Computed values

DFT (PBE) predicts that CsRbNi2Cl6 (P-6m2) has a magnetization M of 0.40 μ_B/atom.

DFT (PBE) gives alpha-stannous sulfide (Pnma, no. 62) an average volume per atom of 25.6 Å³ per atom. In the lab, it shows a volume of 24.54 Å³/atom (diffraction).

rev-vdW-DF2 gives a two-dimensional structure of GeSb2SeTe3 (R3m, no. 160) (1 layer) a calculated direct gap Eg,dir of 0.494 eV.

r2SCAN meta-GGA predicts that Sn2GeSi5C4 (Pm, no. 6) has an average distance from Ge to the nearest atom of 2.097 Å and an average distance from Sn to the nearest atom of 2.425 Å.

HSE06@PBE predicts that the (0001) surface of SiSn (R-3m) (13.7 Å film, hydrogen-capped) has an electron affinity χ of 3.64 eV.

DFT-LDA gives magnesium antimonide (MgSb2) (P21/m, no. 11) a density of states N(E) averaged over approximately EF ± 0.2 eV of 0.331 states/eV per atom.

PBE+D3(BJ) predicts that a (1 0 0)-oriented surface of gallium aluminum arsenide (GaAl2As3) (I-4m2, no. 119) (6.0 Å film) has a valence band maximum below the vacuum level of 5.12 eV.

DFT (PBEsol) predicts that the (10-11) surface of ilmenite CdTiO3 (R-3) (13.0 Å film) has an electron affinity χ of 3.52 eV.

DFT (PBEsol) predicts that SnSiO4 (C2221) has an average volume per atom of 16.1 Å³ per atom.

rev-vdW-DF2 predicts that Pt2S2SeTe (P3m1, no. 156) has an a of 3.773 Å and a c lattice constant of 9.730 Å.

DFT-LDA predicts that Ge4NF4Cl (Cm) has a conduction-band effective mass of 0.76 m_0.

DFT (PBE) predicts that a two-dimensional structure of VSnS2Se2 has a density of states N(E) averaged over approximately EF ± 0.4 eV of 0.556 states/eV per atom, a near-EF spin polarization of 53.09 % and a maximum local spin moment of 0.985 Bohr magnetons.

SevenNet-l3i5 (machine-learned potential) gives the (010) surface of MnP-type PdSi (Pnma) (5.2 Å film) a γ_surf of 1.21 J m⁻².

HSE06@PBE predicts that a (1 0 0)-oriented surface of silver orthothiophosphate (Pmn21, no. 31) (3.8 Å film) has an electron affinity χ of 3.10 eV.

DFT (PBEsol) predicts that a (0 1 0)-oriented surface of m-zirconium(IV) oxide (5.2 Å film) has a valence band maximum below the vacuum level of 3.80 eV.

DFT-LDA predicts that ScAlTaNbO8 (P2) (remark: doubtful: it includes the strain energy of another functional's geometry) has an alloy formation enthalpy from the P2 parent compounds Sc2TaNbO8 and Al2TaNbO8 of 16.88 meV per atom.